Crystal, Space group, System, Method, Result, observed
skutterudite NaCo4Sb12, -, -, r²SCAN, density 7.541 g/cm^3; mean nearest-neighbour (NN) spacing 2.594 angstrom; a-axis lattice constant 9.115 angstrom; average distance from the Co site to its 6 nearest neighbors 2.545 angstrom, -
HgBi2O6, P42/mnm, -, MACE-MPA-0 (machine-learned potential), enthalpy of formation -0.82 eV atom⁻¹, -
NiAs-type nickel bismuthide, No. 194, +1.6% biaxial strain in the (11-20) plane, LDA, calculated bandgap 0.00 eV, "unstrained NiBi (B8_1, P63/mmc): band gap 0 eV (a metal, no gap)"
W4Mo3, No. 42, +1% uniaxial strain along [010], GGA-PBEsol, "DOS near EF (about ±0.2 eV) 0.511 states/eV per atom; E_strain 1.687 meV per atom; uniaxial stress (+ tensile, − compressive) 3.693 GPa", -
ordered Sn0.5Ge0.5O2, No. 65, -, MS2, calculated lowest direct bandgap 1.347 eV, -
ordered PbS0.5Se0.5, No. 123, -, PET-OMat-S (machine-learned potential), average volume per atom 28.6 A^3/atom, -
B19 MoIr, Pmma, "+2% uniaxial strain along [010], other dimensions held", GGA-PBEsol, "DOS near EF (about ±0.2 eV) 0.686 states/eV per atom; mean carrier speed at the Fermi energy 5.581 10⁵ m/s; E_strain 11.14 meV per atom; uniaxial stress (+ tensile, − compressive) 11.95 GPa", -
NaMnBi, No. 129, "+1.5% biaxial strain in the (110) plane, other dimensions held", PET-OMat-S (machine-learned potential), E_strain 1.899 meV per atom; mean in-plane normal stress in the tension-positive convention 0.707 GPa, -
rocksalt sodium bromide, -, -, PBE0, calculated lowest direct bandgap 6.032 eV, band gap 7.1 eV
CsCl-type LiAu, Pm-3m, -, GGA-PBE, DOS near EF (about ±0.2 eV) 0.240 states/eV per atom; elastic tensor component C11 57.63 GPa; elastic tensor component C12 58.91 GPa; elastic tensor component C44 39.42 GPa; VRH shear modulus G 11.77 GPa; Hill-averaged Young's modulus 33.08 GPa, -
Cs2TlCoF6, No. 12, -, PBE+U, largest on-site spin moment 3.250 μB, -
Pb2TeSeO6, No. 6, -2% uniaxial strain along [010], SevenNet-l3i5 (machine-learned potential), "E_strain 0.989 meV per atom; uniaxial stress (+ tensile, − compressive) -0.909 GPa", -